Computed values

crystal, symmetry, case, theory, remark, maximum zone-center phonon frequency (no LO-TO splitting) [cm⁻¹], experimental value
NbCoSn, F-43m, -0.75% biaxial strain in the (001) plane, PBEsol, without LO-TO splitting, 264, -
PbSi5, C2/m, -, PET-OMat-S (machine-learned potential), without LO-TO splitting, 483, -
VHfCa2O6, P4/mmm, -, PET-OMat-S (machine-learned potential), without LO-TO splitting, 849, -
β-Si3N4, P6_3/m, "(0001)-plane biaxial strain: +2.4%, cell clamped out of plane", non-SCC DFTB (tight binding), without LO-TO splitting, 1028, "unstrained Si3N4 (beta, P63/m): highest zone-centre phonon = 1045 cm⁻¹ (ceramic, 300 K, micro-Raman)"
zincite (ZnO), -, uniaxial strain ε = +0.75% along [11-20], Tersoff (force field), without LO-TO splitting, 673, "unstrained ZnO (P63mc): highest zone-centre phonon = 551.7 cm⁻¹ (single crystal, 10 K, inelastic neutron scattering)"
AlZnPdSc, F-43m, -, PBE, without LO-TO splitting, 250, -
ferroelectric TaLiO3, -, -, r2SCAN, without LO-TO splitting, 917, -
TaSbSe5, I4mm, -, MACE-MPA-0 (machine-learned potential), without LO-TO splitting, 253, -
CSi3O8, Fmm2, -, MACE-MPA-0 (machine-learned potential), without LO-TO splitting, 1244, -
AlInScN3, P3m1, -0.5% (0001) biaxial strain, PBEsol, without LO-TO splitting, 668, -
SrTaSe2, P-6m2, -, PET-OMAD-S (machine-learned potential), without LO-TO splitting, 254, -
1T-SnSe2, P-3m1, -1.2% (0001) biaxial strain, revPBE+D3(BJ), without LO-TO splitting, 253, -
TiNbSi2, Cmmm, +2.4% biaxial strain in the (001) plane, PBEsol, without LO-TO splitting, 378, -
2H-SiC, P6_3mc, -, PET-OMat-S (machine-learned potential), without LO-TO splitting, 806, "SiC (3-layer polytype, F-43m): highest zone-centre phonon = 795 cm⁻¹ (Raman)"
B2 GaCo, -, -, PBEsol, "doubtful: differences from other cells or methods may come from unequal k-meshes, smearings or other settings; without LO-TO splitting", 245, -
Al2S3, P-3m1, -, PBE+D3(BJ), without LO-TO splitting, 473, -
MgCaS2, P4/mmm, -, PET-MAD-S 1.6 (machine-learned potential), without LO-TO splitting, 324, -
MgSnN2, R3m, on the lattice of MgGeN2, LDA, without LO-TO splitting, 788, -
LiHgC12, P6/mmm, -, PET-MAD-S 1.6 (machine-learned potential), without LO-TO splitting, 1232, -
rhombohedral MoS2, -, +0.75% (0001) biaxial strain, LDA, without LO-TO splitting, 467, "unstrained MoS2 (P63/mmc): highest zone-centre phonon = 470 cm⁻¹ (300 K, infrared reflectivity)"
PbCa2BaO, P4/mmm, +1% (100) biaxial strain, PBEsol, without LO-TO splitting, 285, -
RbYS2, R-3m, -, PBE, without LO-TO splitting, 263, -
Au3CsSe2, P-3m1, -2.25% (10-10) biaxial strain, PBE, without LO-TO splitting, 232, -
HfMoN2, Pmm2, -, PBE, without LO-TO splitting, 604, -